Calculated properties

Crystal, Space group, Case, experimental value, Functional, V/N [Å3/atom]
MoTiSi3C5, P3m1, -, -, optB88-vdW, 11.6
HfTa2C2, C2/m, -, -, PET-OMAD-S (machine-learned potential), 13.4
ScGa2, Cmcm, -, ScGa2 (Imma): volume 18.06 Å³/atom (diffraction), PBEsol, 17.9
LN-type zinc tin trioxide, -, uniaxially strained by +4.5% along [1-100], -, PET-MAD-S 1.6 (machine-learned potential), 11.4
TlGa3Al2P6, P3m1, -, -, GFN1-xTB (tight binding), 23.5
AgCdAsO4, I-4, -, -, MACE-MPA-0 (machine-learned potential), 17.3
Ti2TaNbC4, Pmmm, -, -, PET-OMAD-S (machine-learned potential), 10.5
Nb3WS8, C2/m, -, -, GFN1-xTB (tight binding), 15.5
BeTe, Fm-3m, -, -, LDA, 18.3
ScZrIn, Cmcm, -, -, PET-OMat-S (machine-learned potential), 22.7
Pd4Cu, I4/mmm, -, -, PBEsol, 13.9
TiTaGaC, P-3m1, "(0001) biaxial strain, ε = +3%", -, r2SCAN+SOC, 14.4
ordered MgGe0.5Si0.5, Amm2, -, -, r2SCAN, 19.1
lanthanum orthovanadate (LaVO4), Pban, -, LaVO4 (P21/c): volume 13.91 Å³/atom (diffraction), LDA, 12.7
MgPd5, Cmmm, P = 3 GPa, -, r2SCAN, 14.8
Co4Al4SiGe3, I4mm, -, -, SevenNet-l3i5 (machine-learned potential), 14.1
Sc4CS2, Cmmm, -, -, r2SCAN, 18.4
TiAu4, I4/m, -, -, r2SCAN, 17.0
SbAlSe3, R3m, -, -, r2SCAN+rVV10, 24.1
Na2TlPO4, I-42m, -, -, PBEsol, 14.4
Au3Ag2In, P-6m2, -, -, HSE06, 18.5
Sr2Ni2Si5Ge, Amm2, P = 6 GPa, -, r2SCAN+rVV10, 16.3
tungsten mononitride (WN), Pnma, -, WN (P-6m2): volume 10.23 Å³/atom (diffraction), optB86b-vdW, 10.2
Ba2HfSe4, I4/mmm, +1.5% biaxial strain in the (001) plane, -, PBEsol, 31.0